DFT results

Q: What does DFT (PBEsol) give for VAu$_4$ (C2/m)?
A: The lattice parameter a is 9.069 Å, the unit-cell parameter b is 3.975 Å, the lattice parameter c is 6.407 Å, the crystallographic density D$_x$ is 17.02 g/cc, the average nearest-neighbour interatomic distance is 2.798 Å and the lattice angle β of the conventional cell is 134.9 degrees.

Q: What does DFT (PBEsol) give for RhCu (P3m1) (at 2 GPa)?
A: The lattice parameter a is 2.626 Å, the lattice parameter c is 8.405 Å, the crystallographic density D$_x$ is 11.02 g/cc, the average nearest-neighbour interatomic distance is 2.555 Å and the Rh-site bond length averaged over the 12 nearest neighbours is 2.627 Å.

Task: estimate the rev-vdW-DF2 result for Na$_2$PdCl$_6$ (R$\bar{3}$).
Answer: lattice parameter a 6.721 Å, lattice parameter c 16.09 Å, crystallographic density D$_x$ 2.890 g/cc and average nearest-neighbour interatomic distance 2.451 Å

Q: What does r2SCAN meta-GGA give for Hf$_2$Mn$_3$Ga (R$\bar{3}$m)?
A: The lattice parameter a is 4.873 Å, the lattice parameter c is 12.49 Å, the crystallographic density D$_x$ is 11.47 g/cc, the average nearest-neighbour interatomic distance is 2.588 Å, the shortest Ga–neighbor distance in the first coordination shell is 2.513 Å and the first-shell Ga bond distance (max.) is 2.513 Å.

Q: What does r2SCAN meta-GGA give for MoSn$_2$O$_6$ (P4$_2$/mnm)?
A: The lattice parameter a is 4.729 Å, the lattice parameter c is 9.640 Å, the crystallographic density D$_x$ is 6.615 g/cc and the average nearest-neighbour interatomic distance is 2.035 Å.

Q: What does r2SCAN meta-GGA give for Sc$_2$PdSi$_2$ (C2/m) (uniaxial strain ∥ [001]: -1.2%)?
A: The lattice parameter a is 10.08 Å, the unit-cell parameter b is 4.076 Å, the lattice parameter c is 9.425 Å, the crystallographic density D$_x$ is 4.886 g/cc, the average nearest-neighbour interatomic distance is 2.547 Å and the shortest Pd–neighbor distance in the first coordination shell is 2.421 Å.

Q: What does r2SCAN meta-GGA give for Ti5TaSb2 (P-4m2) (-2% uniaxial strain along [001])?
A: The lattice parameter a is 5.233 Å, the lattice parameter c is 5.142 Å, the crystallographic density D$_x$ is 7.830 g/cc, the average nearest-neighbour interatomic distance is 2.666 Å, the shortest Ti–neighbor distance in the first coordination shell is 2.571 Å and the first-shell Ti bond distance (max.) is 3.231 Å.

Task: estimate the r²SCAN+D3(BJ) result for C$_4$H$_4$As$_8$ (P2$_1$/c) (at p = 6 GPa).
Answer: lattice parameter a 8.372 Å, unit-cell parameter b 5.748 Å, lattice parameter c 11.44 Å, crystallographic density D$_x$ 4.698 g/cc, average nearest-neighbour interatomic distance 1.617 Å and shortest As–neighbor distance in the first coordination shell 1.913 Å

Task: estimate the DFT (PBEsol) result for Y$_3$FeIn$_5$ (P$\bar{6}$2m) (remark: not the ground state).
Answer: lattice parameter a 7.429 Å, lattice parameter c 4.324 Å, crystallographic density D$_x$ 7.205 g/cc and average nearest-neighbour interatomic distance 2.862 Å

Q: What does r2SCAN meta-GGA give for CuAgSb$_2$S$_4$ (Pmn2$_1$)?
A: The lattice parameter a is 3.835 Å, the unit-cell parameter b is 6.198 Å, the lattice parameter c is 15.06 Å, the crystallographic density D$_x$ is 5.041 g/cc and the average nearest-neighbour interatomic distance is 2.378 Å.

Q: What does HSE06 hybrid DFT give for CaSiF6 (R-3)?
A: The lattice parameter a is 5.500 Å, the lattice parameter c is 13.69 Å, the crystallographic density D$_x$ is 2.531 g/cc and the average nearest-neighbour interatomic distance is 1.764 Å.
Experiment gives it a = 5.35, c = 13.583 Å (laboratory powder X-ray diffraction). Experiment gives CaSiF6 (phase not stated) a density of 2.66 g/cm³ (291 K).

Q: What does r2SCAN meta-GGA give for CoNi$_3$Cu$_4$ (P4mm)?
A: The lattice parameter a is 3.522 Å, the lattice parameter c is 7.119 Å, the crystallographic density D$_x$ is 9.201 g/cc and the average nearest-neighbour interatomic distance is 2.459 Å.